When LaHfPd$_{4}$Al$_{2}$ [P$\bar{6}$m2, No. 187] is calculated with r²SCAN, the wavelength of the dip in reflectivity is 540 nm and the R at the reflectance dip is 32 %.
When Rb$_{3}$As$_{2}$Br$_{6}$Cl$_{3}$ [P$\bar{3}$m1, No. 164] is calculated with r2SCAN+rVV10, the density-of-states mass of conduction electrons is 0.37 m0, the N$_{c}$ at 300 K is 5.6e+18 cm⁻³, the CB1–CB2 separation is 0.77 eV, the hole effective mass m$_{h}$* is 1.0 m0, the m$_{h}$* (DOS) is 2.7 m0 and the effective density of states for holes at T = 300 K is 1.1e+20 cm⁻³.
We ran r2SCAN+U+rVV10 on Tl2WOF5 [I4mm] and found that its d$_{NN}$(W–O) is 1.73 angstrom, its d$_{NN}$(W–F) is 1.97 angstrom and its d$_{NN}$(Tl–F) is 2.89 angstrom.
When MgIrAl$_{5}$ [P4/mmm, No. 123] is calculated with r²SCAN, the electronic DOS at the Fermi energy is 0.29 per eV per atom.
We ran r²SCAN on AuAlS$_{2}$ [Cc, No. 9] and found that its density-of-states mass of conduction electrons is 0.43 m0, its N$_{c}$ at 300 K is 7.2e+18 cm⁻³, its CB1–CB2 separation is 0.63 eV, its hole effective mass m$_{h}$* is 0.47 m0, its m$_{h}$* (DOS) is 0.62 m0 and its effective density of states for holes at T = 300 K is 1.2e+19 cm⁻³.
We ran r²SCAN on Mn6GaAl [P4/mmm] and found that its avg. Bader charge (Mn) is 0.00 e, its avg. Bader charge (Ga) is -0.56 e and its avg. Bader charge (Al) is 0.56 e.
We ran r2SCAN+rVV10 on Na$_{2}$Se·5H$_{2}$O [Cmcm, No. 63] and found that its effective mass of electrons in the layer plane is 0.38 m0, its density-of-states mass of conduction electrons is 0.40 m0, its N$_{c}$ at 300 K is 6.3e+18 cm⁻³, its CB1–CB2 separation is 1.56 eV, its hole effective mass m$_{h}$* is 4.7 m0 and its hole mass m$_{h}$ along the layers is 3.3 m0.
When TiTa2Te4 [C2/m] is calculated with r²SCAN (remark: metallic, and in good metals electrons carry most of the heat), the K/G is 1.64, the longitudinal wave velocity is 3.81 km s⁻¹, the transverse sound velocity is 2.21 km s⁻¹, the mean sound speed is 2.45 km s⁻¹, the Θ$_{D}$ is 252 K and the minimal lattice thermal conductivity (k$_{min}$) is 0.54 W m⁻¹ K⁻¹.
When Ca$_{2}$Cu$_{4}$Sn$_{3}$Ge [P$\bar{4}$m2, No. 115] is calculated with r²SCAN, the electronic DOS at the Fermi energy is 0.36 per eV per atom.
We ran r²SCAN on Ti$_{2}$SiSb$_{3}$ [P$\bar{4}$m2, No. 115] and found that its avg. Im ε$_{inter}$ for λ from 800 to 2500 nm is 18.
When Fr$_{3}$Mn$_{2}$O$_{8}$ [R$\bar{3}$m, No. 166] is calculated with r2SCAN+U, the Mn 3d orbital occupancy per atom is 4.8, the centroid of the occupied Mn 3d PDOS (E$_{F}$ = 0) is -5.62 eV, the O 2p orbital occupancy per atom is 4.7 and the centroid of the occupied O 2p PDOS (E$_{F}$ = 0) is -3.68 eV.
We ran HSE06 on Na$_{2}$CoGeO$_{4}$ [Pc, No. 7] and found that its computed energy band gap is 3.21 eV.
We ran r²SCAN on ZnSnSi$_{4}$O$_{10}$ [P4/ncc, No. 130] and found that its computed min. direct gap (incl. SOC) is 3.33 eV.
We ran r²SCAN on Co$_{4}$Ni$_{15}$Ir [P4/mmm, No. 123] and found that its computed E$_{g}$ (with SOC) is 0.00 eV.
When Mn3O2F4 [P21/c] is calculated with r2SCAN+U, the computed energy band gap is 0.00 eV.
When NaBi$_{2}$RhO$_{6}$ [R3, No. 146] is calculated with r²SCAN, the average QTAIM atomic volume of Na is 7.8 Å3, the average QTAIM atomic volume of Bi is 16.8 Å3, the average QTAIM atomic volume of Rh is 11.3 Å3 and the average QTAIM atomic volume of O is 13.9 Å3.
We ran r²SCAN on SrAgAuIn [R3m, No. 160] (remark: metallic, and in good metals electrons carry most of the heat) and found that its K/G is 2.12, its longitudinal wave velocity is 3.05 km s⁻¹, its transverse sound velocity is 1.64 km s⁻¹, its mean sound speed is 1.83 km s⁻¹, its Θ$_{D}$ is 185 K and its minimal lattice thermal conductivity (k$_{min}$) is 0.40 W m⁻¹ K⁻¹.
We ran r2SCAN+rVV10 on La4GeSeS2 [P2/m] and found that its d$_{NN}$(La–S) is 2.97 angstrom, its d$_{NN}$(La–Ge) is 3.00 angstrom and its d$_{NN}$(La–Se) is 3.05 angstrom.
We ran r²SCAN on YFe$_{4}$As$_{2}$ [P4$_{2}$/mnm, No. 136] and found that its 4d-projected local density of states at the Fermi level per eV per yttrium atom is 0.30, its 3d-projected local density of states at the Fermi level per eV per iron atom is 0.57, its 4s-projected local density of states at the Fermi level per eV per arsenic atom is 0.014 and its 4p-projected local density of states at the Fermi level per eV per arsenic atom is 0.11.
When CsBiSn2Br8 [P-1] is calculated with r2SCAN+rVV10, the centroid of the occupied Sn 5s PDOS (E$_{VBM}$ = 0) is -5.00 eV, the Sn 5p orbital occupancy per atom is 1.5, the Br 4p orbital occupancy per atom is 5.4 and the centroid of the occupied Br 4p PDOS (E$_{VBM}$ = 0) is -2.02 eV.
We ran r²SCAN on Co$_{2}$Se$_{3}$ [R$\bar{3}$c, No. 167] and found that its wavelength of the dip in reflectivity is 740 nm and its R at the reflectance dip is 48 %.
We ran r2SCAN+rVV10 on La$_{5}$As$_{4}$Br [I4/m, No. 87] and found that its electric field gradient (EFG) V$_{zz}$ at arsenic nuclei is -2.74 ×10²¹ V/m², its asymmetry parameter η of the As EFG tensor is 0.12, its As quadrupolar coupling constant C$_{Q}$ (absolute value) is 20.6 MHz, its highest zero-field quadrupole resonance frequency of the As nuclei is 10.3 MHz, its electric field gradient (EFG) V$_{zz}$ at bromine nuclei is 1.25 ×10²¹ V/m² and its asymmetry parameter η of the Br EFG tensor is 0.00.
When KTlAgF$_{6}$ [C2, No. 5] is calculated with r²SCAN, the electron m* at 3° relative to [101] is 21 m0 and the electron mass parallel to the b-axis is 26 m0.
When CuCr$_{4}$O$_{12}$ [C2, No. 5] is calculated with r2SCAN+U, the ω$_{p}$ is 0.29 eV, the square root of the mean-square Fermi velocity is 1.29 ×10⁵ m/s, the figure of merit ρ$_{0λ}$ is 903 ×10⁻¹⁶ Ω m², the minimum plasma energy ħω_p is 0.15 eV, the highest plasma frequency ω$_{p}$ in any direction is 0.37 eV and the ρ × λ (best axis) is 634 ×10⁻¹⁶ Ω m².
We ran r²SCAN on CaMgPtGa [Amm2] and found that its ε$_{2}$^inter(3 eV) is 13 and its ε$_{2}$^inter(5 eV) is 3.7.
When Ag5TeS6 [C2/m] is calculated with r²SCAN, the avg. Im ε$_{inter}$ for λ from 800 to 2500 nm is 21.
When AgCrSe2 [R-3m] is calculated with r²SCAN, the compression modulus is 63 GPa. Experimentally, AgCrSe2 (R3m) has a bulk modulus of 57.8 GPa (roughly, at room temperature, from ultrasonic speeds of sound).
When PbO [Imm2, No. 44] is calculated with r2SCAN+SOC, the valence-band spin splitting is 60 meV, the SOC-induced conduction-band spin splitting is 19 meV and the linear spin-splitting coefficient of the conduction band is 0.51 eV Å.
When ZrPd$_{6}$Au$_{5}$ [Cmmm, No. 65] is calculated with r²SCAN, the modulus of rigidity (G) is 48.7 GPa, the Young's modulus E is 133 GPa, the Poisson coefficient is 0.37, the mass density is 14.5 g/cm3, the bulk modulus under hydrostatic loading is 169 GPa and the universal anisotropy index (5G_V/G$_{R}$ + K$_{V}$/K$_{R}$ − 6) is 1.0.
When InSb$_{3}$ [P4/nmm, No. 129] is calculated with r2SCAN+rVV10, the centroid of the occupied Sb 5p PDOS (E$_{F}$ = 0) is -2.93 eV.
We ran r2SCAN+rVV10 on PbBAsS4 [P21] and found that its electron mass parallel to the b-axis is 0.37 m0, its effective mass m$_{n}$* for electrons 7° away from the c axis is 0.58 m0 and its electron eff. mass (7° off the (100) normal) is 0.95 m0.
When SrTcBr6 [C2/m] is calculated with r2SCAN+rVV10, the Tc 4d orbital occupancy per atom is 5.3, the centroid of the occupied Tc 4d PDOS (E$_{VBM}$ = 0) is -2.84 eV, the Br 4p orbital occupancy per atom is 5.4 and the centroid of the occupied Br 4p PDOS (E$_{VBM}$ = 0) is -1.83 eV.